| Formula | Symmetry | System | Functional | Result | measured |
|---|---|---|---|---|---|
| CsSnCl3 | P63/mmc | - | HSE | theoretical minimum direct band gap 3.69 eV | CsSnCl3 (cubic perovskite, Pm-3m): band gap = 2.83 eV (powder, 300 K, UV-visible diffuse reflectance) |
| Cs2HgCdCl6 | Fm-3m | - | r2SCAN+rVV10 | electron effective mass m* 0.23 m_0 | - |
| rock-salt PbTe | - | temperature: 600, bands: hse06, doping: 20 | r2SCAN's bands fitted to HSE06's (with spin-orbit coupling) | band gap (+) or band overlap (−) of the band structure used, in HSE06 with SOC 0.21 eV | - |
| Pb$_3$(BO$_3$)F$_3$ | P1 | - | r²SCAN | theoretical minimum direct band gap 3.57 eV | - |